compound & symmetry & system & theory & remark & result & expt. \\
\hline
Mg₂Nb₂Se₇ & No. 12 & - & r²SCAN & - & softest optical mode frequency at q = 0 (negative if unstable) -110.8 cm^-1 & - \\
N & No. 194 & at 0.5 GPa & HSE06+D3 & - & calculated smallest valence-to-conduction band gap at the same k-point 9.129 eV & N2 (Pa-3): optical gap 8.5 eV (film, 6 K, VUV absorption) \\
Ba₃Se₂Sr₃Te₄ & No. 5 & - & PBEsol & - & atomic volume 36.9 Å^3/atom & - \\
Au₂LiMg & No. 65 & - & PBEsol & doubtful: it relaxed to a cell whose proportions differ from the given one's by over 8% & density of states N(E) averaged over approximately EF ± 0.4 eV 0.268 states/eV per atom; highest Γ-point phonon frequency of the simulation cell 385.1 cm^-1 & - \\
MgCdZnS3 & Imm2 & - & PBEsol & - & low-frequency dielectric constant 8.4 & - \\
C₂Cr₂Sr & No. 139 & -1% biaxial strain in the (001) plane & PET-OMat-S (machine-learned potential) & - & softest optical mode frequency at q = 0 (negative if unstable) 60.83 cm^-1 & - \\
Mn₂OsSi & No. 216 & - & HISS & not the ground state & softest optical mode frequency at q = 0 (negative if unstable) 163.0 cm^-1 & - \\
Al₂B₄CrMn₃ & No. 8 & - & PBEsol & - & formation energy referenced to the Cmmm phases of Mn₂AlB₂ and Cr₂AlB₂ 0.629 meV/atom; Poisson's ratio (Voigt–Reuss–Hill average) 0.211; polycrystalline P-wave velocity 9.020 km s⁻¹; polycrystalline transverse sound velocity 5.462 km s⁻¹; ΘD (elastic) 866.9 K & - \\
vacancy-ordered double perovskite Cs₂HfI₆ & - & - & r²SCAN & - & calculated smallest valence-to-conduction band gap at the same k-point 2.537 eV & - \\
La2InSbTe6 & Cm & - & r²SCAN+D3(BJ) & - & formation energy per atom -0.96 eV per atom & - \\
AgAuIn & No. 216 & - & r²SCAN & - & density of states N(E) averaged over approximately EF ± 0.2 eV 0.386 states/eV per atom; ⟨vF⟩ 11.36 10⁵ m/s & - \\
Ca₂LaO₆Ta & No. 148 & -0.8% biaxial strain in the (0001) plane & PBEsol & - & low-frequency dielectric constant 28.7 & unstrained Ca2LaO6Ta (P21/c): static permittivity 23 (ceramic, at microwave frequency) \\